Simulation summary

formula & symmetry & case & experiment & method & result \\
\hline
IrCoPt & I4mm, no. 107 & Ni_{Ir}, substituted fraction x = 1/18 & - & DFT-r2SCAN & lattice constant a 2.695 Å; lattice constant c 11.17 Å; mean distance from the doped site to its 12 nearest neighbours 2.651 Å; change in volume per atom -0.409 % \\
Sn2S3Se & P3m1 & Bi substituting for Se (site 2 of 2), 25% Bi & - & r2SCAN+D3(BJ) & lattice constant a 3.691 Å; lattice constant c 24.47 Å; mean distance from the doped site to its 3 nearest neighbours 3.233 Å; change in volume per atom 1.014 % \\
antifluorite Mg2Si & - & Zr_{Mg}, substituted fraction x = 1/32 & - & DFT-r2SCAN & lattice constant a 6.342 Å; change in volume per atom 0.183 % \\
AuGa & Pnma, no. 62 & Si_{Ga}, dopant: Si, 6.25% & - & DFT-r2SCAN & lattice constant a 6.114 Å; lattice constant b 3.668 Å; lattice constant c 6.323 Å; mean distance from the doped site to its 8 nearest neighbours 2.713 Å; change in volume per atom -0.088 % \\
Ti2Al2Hf2C5 & R-3m, no. 166 & - & - & DFT-r2SCAN & lattice constant a 3.337 Å; lattice constant c 41.46 Å \\
ordered Ba0.5Sr0.5Te & R3m, no. 160 & - & - & DFT-r2SCAN & lattice constant a 4.764 Å; lattice constant c 24.94 Å \\
NaHg & Cmcm & - & a = 7.19, b = 10.79, c = 5.21 Å (diffraction, on the paper's own axes) & DFT-PBEsol & lattice constant a 7.152 Å; lattice constant b 10.72 Å; lattice constant c 5.141 Å; density 7.533 g/cm³; mean distance to the nearest neighbour 3.059 Å; shortest distance between two atoms 2.995 Å \\
Heusler NbCo2Al & - & Mg_{Co}, dopant: Mg, 12.5% & - & DFT-r2SCAN & lattice constant a 5.997 Å; mean distance from the doped site to its 8 nearest neighbours 2.654 Å; change in volume per atom 3.401 % \\
Lu2FeS4 & Fd-3m & Se substituting for S, 1 in 16 & - & DFT-PBEsol & lattice constant a 10.66 Å; mean distance from the doped site to its nearest neighbour 2.412 Å; change in volume per atom 0.840 % \\
wurtzite-stannite Ag2HgSnSe4 & - & - & a = 8.461, b = 7.34, c = 6.99 Å (diffraction, on the paper's own axes) & DFT-r2SCAN & lattice constant a 8.459 Å; lattice constant b 7.506 Å; lattice constant c 7.105 Å \\
Mg3HfZr12 & P4/mmm, no. 123 & Cu_{Mg} (site 1 of 2), substituted fraction x = 1/6 & - & DFT-r2SCAN & lattice constant a 4.488 Å; lattice constant c 17.77 Å; mean distance from the doped site to its 12 nearest neighbours 3.087 Å; change in volume per atom -1.430 % \\
RbK2I3 & Immm & Cs substituting for K, 1 in 10 & - & DFT-r2SCAN & lattice constant a 5.120 Å; lattice constant b 7.253 Å; lattice constant c 15.38 Å; mean distance from the doped site to its 6 nearest neighbours 3.776 Å; change in volume per atom 1.997 % \\